Simulation summary

With LDA, we obtain for trigonal AuGaO2 in P3m1, trigonal (remark: doubtful) a density of states within about 0.2 eV of the Fermi energy of 0.342 states/eV per atom.

Calculations on Li2Mn3AsO8 in C2/m with PBE+U yield a heat of formation of -2.06 eV atom⁻¹.

With PBE, we obtain for monoclinic Hf6CN5 in C2/m, monoclinic (under uniaxial strain of -0.8% in the [100] direction) a calculated Eg of 0.00 eV.

With GFN1-xTB (tight binding), we obtain for tetragonal Ag5FBr4 in I4/mmm, tetragonal a V/N of 24.6 Å3/atom.

With PET-OMat-S (machine-learned potential), we obtain for MoTiS4 in P-4m2 (remark: without LO-TO splitting) a highest Γ-point phonon frequency of 383 cm⁻¹.

With LDA, we obtain for tetragonal ordered Zr0.5Hf0.5O2 in P4/mmm, tetragonal (with the lattice vectors of ZrTiO4) a conduction-band effective mass of 0.73 m_0.

Calculations on tetragonal copper indium diselenide in P-4m2, tetragonal (ε = +3% along [001], all other strain components zero) with PBE yield an average distance from each atom to its closest neighbor of 2.525 Å, a minimum first-shell distance around Cu of 2.473 Å and a first-shell Cu bond distance (max.) of 2.473 Å.

With rev-vdW-DF2, we obtain for HfSnTe4 in P-3m1 a density of states within about 0.2 eV of the Fermi energy of 0.321 states/eV per atom, a polycrystalline shear modulus in the Voigt-Reuss-Hill approximation of 13.00 GPa, an isotropic Young's modulus in the Voigt–Reuss–Hill (VRH) scheme of 33.55 GPa, a C11 of 72.02 GPa, a C12 of 23.97 GPa and a C13 of 12.81 GPa.

With WC, we obtain for tetragonal MnPd5Ni6 in P4/mmm, tetragonal a magnetic moment of 0.74 Bohr magnetons per atom.

Calculations on cubic HfRh3 in Pm-3m, cubic (-3.6% isotropic strain within the (001) plane) with PBEsol yield a density of states within about 0.2 eV of the Fermi energy of 0.872 states/eV per atom, a mean Fermi velocity ⟨vF⟩ of 4.486 10⁵ m/s, a strain-induced change in total energy of 48.18 meV atom⁻¹ and a mean in-plane normal stress in the tension-positive convention of -15.22 GPa.

Calculations on monoclinic chromium(II) iodide in P21, monoclinic with r²SCAN+D3(BJ) yield a maximum atom-resolved spin moment of 3.811 Bohr magnetons. When CrI2 (Cmc21) is measured, the ordered moment is 2.95 μB (for Cr, 8 K, time-of-flight neutron powder diffraction).

With PBEsol, we obtain for SnGeTe2 in Cm (+2.4% shear strain between [001] and [010]) (remark: doubtful: the gap is so narrow that the bands may be crossed or inverted) a calculated Eg (direct) of 0.218 eV.

With MACE-MPA-0 (machine-learned potential), we obtain for magnesium metasilicate ilmenite (+1.5% isotropic strain within the (0001) plane) a lowest zone-centre optic mode frequency (negative when imaginary) of 260.1 cm⁻¹.

With HSE06, we obtain for a freestanding sheet of Sn3S2Se4 (remark: doubtful) an ionization energy of 6.75 eV.

With LDA (VWN), we obtain for cubic PbGe in F-43m, cubic a density of states within about 0.2 eV of the Fermi energy of 0.200 states/eV per atom and a mean Fermi velocity ⟨vF⟩ of 8.239 10⁵ m/s.

Calculations on Ga4TeSeS2 in R3m with SevenNet-0+D3(BJ) (machine-learned potential) (remark: without LO-TO splitting) yield a highest Γ-point phonon frequency of 294 cm⁻¹.

With PBEsol, we obtain for Ba2SbNbS6 in P-3m1 a crystal density of 4.380 g/cc, an average distance from each atom to its closest neighbor of 2.648 Å, an a of 6.760 Å, a c-axis lattice parameter of 6.530 Å and a mean S-site bond distance (CN = 2) of 2.563 Å.

Calculations on tetragonal Cs2PbCdCl6 in P4/mmm, tetragonal with PBEsol yield a calculated Eg (direct) of 2.317 eV.

With r2SCAN, we obtain for rhombohedral Al4C2Ge in R3m, rhombohedral (pressurized to 3 GPa) a V/N of 13.9 Å3/atom.

With PBE, we obtain for tetragonal In3PAs2 in I-4m2, tetragonal a crystal density of 5.093 g/cc, an average distance from each atom to its closest neighbor of 2.637 Å, an a of 4.326 Å, a c-axis lattice parameter of 18.31 Å and a mean In-site bond distance (CN = 4) of 2.647 Å.

Calculations on hexagonal ordered WS1.5Se0.5 in P-6m2, hexagonal (P-6m2-ordered, unlike-pair fraction 20%) with GFN1-xTB (tight binding) yield a V/N of 17.4 Å3/atom.

With r2SCAN, we obtain for In in I4/mmm (+3% biaxial strain in the (001) plane) a density of states within about 0.2 eV of the Fermi energy of 0.460 states/eV per atom and a mean Fermi velocity ⟨vF⟩ of 14.76 10⁵ m/s.

With PW91, we obtain for orthorhombic Pb2SbNbO6 in Amm2, orthorhombic (remark: doubtful: it relaxed to a cell whose proportions differ from the given one's by over 8%) a V/N of 17.6 Å3/atom.

With vdW-DF-cx, we obtain for orthorhombic PbCdO2 in Pmma, orthorhombic (remark: doubtful: it relaxed to a cell whose proportions differ from the given one's by over 8%) a V/N of 15.5 Å3/atom.